Computed values

An antimony atom occupying a titanium lattice site (Sb_Ti) in CsCl-type TiCo (1 of 16 replaced) was studied in PBEsol, where its ΔE_sub equals 0.40 eV.
The (100) surface of BaIr2Sn2 (P4/nmm) (6.8 Å film) was studied in optB88-vdW, where its DOS near E_F (about ±0.2 eV) equals 0.508 states/eV per atom.
Within rev-vdW-DF2, a tantalum atom occupying a hafnium lattice site (Ta_Hf) (4-fold site) in trigonal Hf6PdAs2 (P31m) (1 of 18 replaced) (remark: doubtful: it includes the strain energy of another functional's geometry) is found to have a ΔE_sub of 0.59 eV.
A manganese atom occupying a zirconium lattice site (Mn_Zr) in monoclinic ZrGeO4 (C2/c) (1 of 4 replaced) was studied in r2SCAN, where its lattice parameter a equals 6.858 Å, its unit cell dimension b equals 10.67 Å, its c equals 4.774 Å, its mean dopant-site bond length (CN = 8) equals 2.185 Å and its relative change in volume per atom equals -1.600 %.
Within vdW-DF3-opt1, an indium atom occupying a titanium lattice site (In_Ti) in a sheet of TiPtSe4 (1 of 6 replaced) (remark: doubtful: it includes the strain energy of another functional's geometry) is found to have a ΔE_sub of 3.10 eV.
A neutral zinc vacancy defect (Vac_Zn) (site 3 of 4) in trigonal Mg4Zn4S7Se (P3m1) (simulation box of 48 atoms) was studied in BEEF-vdW, where its total magnetic moment per cell equals 1.963 μ_B and its largest on-site spin moment equals 0.280 μ_B.
Ta7Rh6 (R-3m) was studied in HSE06 (remark: doubtful: it includes the strain energy of another functional's geometry), where its ΔE_f equals -0.56 eV per atom.
Co3Ni2 (R-3m) was studied in PBEsol, where its V/N equals 10.4 Å³ per atom.
Within HSE12, the (100) facet of tetragonal In3Ga2Te5 (I4/mmm) (8.6 Å slab) (remark: doubtful) is found to have a DOS near E_F (about ±0.2 eV) of 0.231 states/eV per atom.
HfWTi2O8 (Cmmm) was studied in SevenNet-l3i5 (machine-learned potential), where its lowest zone-center optical phonon frequency (negative if imaginary) equals -271.4 1/cm.
orthorhombic Y2Pt3Pd3 (Pmmm) was studied in HSE06, where its DOS near E_F (about ±0.4 eV) equals 0.425 states/eV per atom.
A neutral hydrogen interstitial (H_i) in orthorhombic Fr2CdSe2 (Ibam) (30-atom supercell, elemental reference states) was studied in r²SCAN+D3(BJ)-ATM (remark: doubtful: it includes the strain energy of another functional's geometry), where its defect formation enthalpy ΔH_f equals 2.03 eV.
Within r2SCAN, monoclinic RbPO3 (P2_1/c) is found to have a V/N of 16.6 Å³ per atom. In the lab, RbPO3 (P21/c) shows a volume of 16.50 Å³/atom (diffraction).
The (11-20) facet of trigonal TlMnSbI6 (P312) (3.8 Å slab) was studied in HSE06, where its largest on-site spin moment equals 4.625 μ_B.
Within PBEsol, a (11-20) surface slab of CaLaPd4Ga2 (t ≈ 9 Å, outermost Ca atoms replaced with Sr) is found to have a ⟨d_NN⟩ of 2.646 Å, a thickness between the outermost atoms of 7.119 Å and a nearest-neighbour distance from a substitution site to the rest of the slab of 3.112 Å.
A gold atom occupying an iridium lattice site (Au_Ir) (site 4 of 4) in monoclinic BaIrO3 (C2/m) (1 of 6 replaced) was studied in LDA (remark: doubtful: the smearing may have much effect on the result), where its total magnetic moment per cell equals 0.001 μ_B and its largest on-site spin moment equals 0.000 μ_B.
Within r2SCAN, the (110) facet of monoclinic Ge3Se4 (C2/m) (10.7 Å slab) is found to have an E_vac − E_F of 5.12 eV.
orthorhombic NaIn2I3 (Immm) was studied in PET-OMat-S (machine-learned potential) (remark: without LO-TO splitting), where its highest phonon wavenumber at q = 0 (without LO–TO splitting) equals 115 1/cm.
Within r2SCAN, triclinic Ru2Nb2C3 (P-1) is found to have a calculated bandgap energy of 0.00 eV.
monoclinic V5Pd (C2/m) was studied in SevenNet-l3i5 (machine-learned potential), where its ΔE_f equals -0.05 eV per atom.
Within r²SCAN+D3(BJ), Re substituting for Mo (next to 6 S) in MoVS3Te (P-6m2) (1 in 6) is found to have a lattice parameter a of 3.252 Å, a c of 25.07 Å, a mean dopant-site bond length (CN = 6) of 2.393 Å and a relative change in volume per atom of -0.782 %.
Within r2SCAN, orthorhombic TaIrSi (Pnma) is found to have a lattice parameter a of 6.399 Å, a unit cell dimension b of 3.782 Å and a c of 7.275 Å. Measurements on TaIrSi (Pnma) find a = 6.381, b = 3.787, c = 7.268 Å (diffraction, on the paper's own axes).
Within PET-MAD-S 1.6 (machine-learned potential), tetragonal BaLaS2F (P4/nmm) is found to have a V/N of 26.0 Å³ per atom.
A neutral Fe-on-Cl antisite (1-fold site) in FeCl4 (Cmmm) (30-atom cell) was studied in optB88-vdW (remark: doubtful: the moment doesn't fit the electron count, so bands are partly filled on this k-mesh), where its calculated energy separation between the highest filled and lowest empty states equals 0.000 eV.